LDA gives Ir3In2Al [P4/mmm] (+3.6% biaxial strain in the (001) plane) a DOS near E_F (about ±0.2 eV) of 0.350 states/eV per atom.

LAK gives L12 Mn3Ge (ε_biax = -2% in the (001) plane) a DOS near E_F (about ±0.2 eV) of 0.939 states/eV per atom, a mean Fermi velocity ⟨v_F⟩ of 3.836 10⁵ m/s, a spin polarization near the Fermi level of -60.45 % and a largest single-site spin moment (m_max) of 3.877 Bohr magnetons. As measured, unstrained Mn3Ge (Pm-3m) has an ordered moment of 0.87 μB (powder, for Mn, saturation magnetisation per Mn).